[GW (G0W0 from r²SCAN)] TlRbI2Br2 in Pnna, start: r²SCAN: computed band gap = 3.85 eV
[r2SCAN] ordered Mg0.5Zn0.5O in P3m1, (10-10) surface plane: specific surface energy = 1.31 J/m^2
[r²SCAN+U] WNiO4 in P312: cell volume per atom = 10.5 Å³/atom [expt.: WNiO4 (P2/c): volume = 10.65 Å³/atom (diffraction)]
[r2SCAN] ReBaO3 in Pnnm, (100) surface plane: specific surface energy = 0.45 J/m^2
[r²SCAN+U] BaMnCrO6 in P63mc: magnetic moment per atom = 0.00 μ_B/atom
[r2SCAN] FeNaGeO4 in Pnma: cell volume per atom = 10.1 Å³/atom
[r²SCAN+rVV10] SnGaAgO2 in P-3m1: magnetic moment per atom = 0.00 μ_B/atom
[r²SCAN+U] kotoite-type Co3B2O6 (remark: the magnetic order is undecided): site magnetic moment (max.) = 2.62 Bohr magnetons, μ_0M_s = 0.33 T, magnetic energy difference ΔE = E_other − E_FM (lowest-energy other order) = -8 meV per magnetic atom